Calculated properties

| crystal | symmetry | system | method | remark | result | lab value |
|---|---|---|---|---|---|---|
| 3R-MoSe2 | R3m | +1% uniaxial deformation along [1-100] | r²SCAN+D3(BJ) | - | energy relative to the unstrained cell 1.068 meV/atom; uniaxial stress, positive in tension 1.667 GPa | - |
| cubic MnPd2In intermetallic | Fm-3m | (001) plane strained biaxially by -0.75% | PBEsol+DMFT | - | computed band gap 0.0 eV | - |
| orthorhombic La2ZrTaGe2 (lanthanum zirconium tantalum germanide) | Immm | - | GGA-PBEsol | - | elastic Debye temperature 220.4 K | - |
| tetragonal AgTi4 intermetallic | I4/mmm | +1.5% [100]/[001] shear strain | EAM (force field) | without LO-TO splitting | highest zone-center phonon frequency 271 cm-1 | - |
| beta″-Al3Mg | - | - | SCAN | - | volume 17 Å³/atom | - |
| LaScS2 | R-3m | - | HSE06 hybrid DFT | - | lowest optical phonon at the zone centre (negative if imaginary) 106.1 cm⁻¹ | - |
| ScGaAl2N4 | Pm | -0.5% biaxial strain in the (100) plane | HSE06 hybrid DFT | - | computed band gap 4.4 eV | - |
| rhombohedral HfSe2 (hafnium selenide) | R-3m | (0001) plane strained biaxially by -1.5% | r²SCAN+D3(BJ) | - | energy relative to the unstrained cell 5.604 meV/atom; mean in-plane stress, positive in tension -2.317 GPa | - |
| tetragonal HfNi2Si2 (hafnium nickel silicide) | I4/mmm | - | DFT-LDA | - | volume 13 Å³/atom | - |
| cubic VSi (vanadium silicide) | P213 | - | HSE12s | without LO-TO splitting | highest zone-center phonon frequency 484 cm-1 | - |
| In2Al2P3N | Pmm2 | - | HSE06 hybrid DFT | - | computed band gap 1.3 eV | - |
| LaZrNi2Ge2 | P-3m1 | - | MACE-MPA-0 (machine-learned potential) | - | formation energy -0.8 eV/atom | - |
| ZrPt2S3Se3 | Cm | - | rVV10 | - | bulk modulus 41 GPa | - |
| orthorhombic Sc9Hf2Zr intermetallic | Immm | -2.25% uniaxial deformation along [010] | SevenNet-0 (machine-learned potential) | - | volume 24 Å³/atom | - |
| tetragonal SrLiBi intermetallic | I41md | - | r²SCAN+D3(BJ) | - | mean electron effective mass 0.80 m_e | - |
| monoclinic ordered Ta0.25Nb0.75B | Cm | - | N12 | - | formation energy -1.0 eV/atom | - |
| tetragonal Pd2CoAu intermetallic | P4/mmm | - | r2SCAN meta-GGA | - | density of states within about 0.2 eV of the Fermi level 0.757 states/eV per atom; mean Fermi velocity 4.400 10⁵ m/s; spin polarisation near the Fermi level -62.54 %; largest spin moment on one atom 2.214 μB | - |
| Rb2PoI6 | I4/m | - | DFT-LDA | without LO-TO splitting | highest zone-center phonon frequency 143 cm-1 | - |
| tetragonal SrBr2 (strontium bromide) | P42/mnm | - | optPBE-vdW | - | volume 40 Å³/atom | SrBr2 (P4/n): volume = 32.08 Å³/atom (diffraction) |
| hexagonal Ta4Cu3 intermetallic | P6/mmm | - | r2SCAN meta-GGA | - | lattice constant a 4.925 Å; lattice constant c 5.045 Å; density 14.33 g/cm³; mean distance to the nearest neighbour 2.567 Å; mean distance from Cu to its 4 nearest neighbours 2.462 Å | - |
| orthorhombic HgSe (mercury selenide) | Pnma | - | HSE06+D3(BJ) | - | volume 26 Å³/atom | HgSe (F-43m): volume = 28.07 Å³/atom (diffraction) |
| trigonal CdSeTeZn | P3m1 | - | Stillinger-Weber (force field) | without LO-TO splitting | highest zone-center phonon frequency 305 cm-1 | - |
| rhombohedral Cd3MgS2Se2 | R3m | - | PET-OMat-S (machine-learned potential) | - | volume 27 Å³/atom | - |
| monoclinic AsB3O6 | C2 | - | GGA-PBEsol | - | mean electron effective mass 1.38 m_e | - |
| rhombohedral F | R-3m | at p = 6 GPa | r²SCAN+D3(BJ) | without LO-TO splitting | highest zone-center phonon frequency 1037 cm-1 | - |
| stannite-type Ag2S4SnZn | - | - | DFT-LDA | - | volume 22 Å³/atom | - |
| trigonal LiRuF6 (lithium ruthenium fluoride) | P312 | (11-20) plane strained biaxially by +2% | r2SCAN meta-GGA | - | net magnetic moment 0.4 μB/atom | - |
| orthorhombic AgBa2La2NaS6 | Amm2 | - | AM05 | - | hole mass (harmonic mean over directions) 0.820 m_e | - |
| rhombohedral NaBiZr2O6 (sodium bismuth zirconium oxide) | R3 | - | GGA-PBEsol | - | lowest optical phonon at the zone centre (negative if imaginary) 113.8 cm⁻¹; mean electronic relative permittivity 5.270; long-wavelength refractive index (mean over directions) 2.296; birefringence (extraordinary less ordinary index) -0.103 | - |
| orthorhombic PSeZr | Immm | - | r2SCAN meta-GGA | - | lowest optical phonon at the zone centre (negative if imaginary) 111.8 cm⁻¹ | - |
| Rh2AuGe | P4/mmm | - | HSE06 hybrid DFT | - | lowest optical phonon at the zone centre (negative if imaginary) 25.24 cm⁻¹ | - |
| rhombohedral Zr2CrZn3 intermetallic | R-3m | - | WC | doubtful: it includes the strain energy of another functional's geometry | formation energy -0.2 eV/atom | - |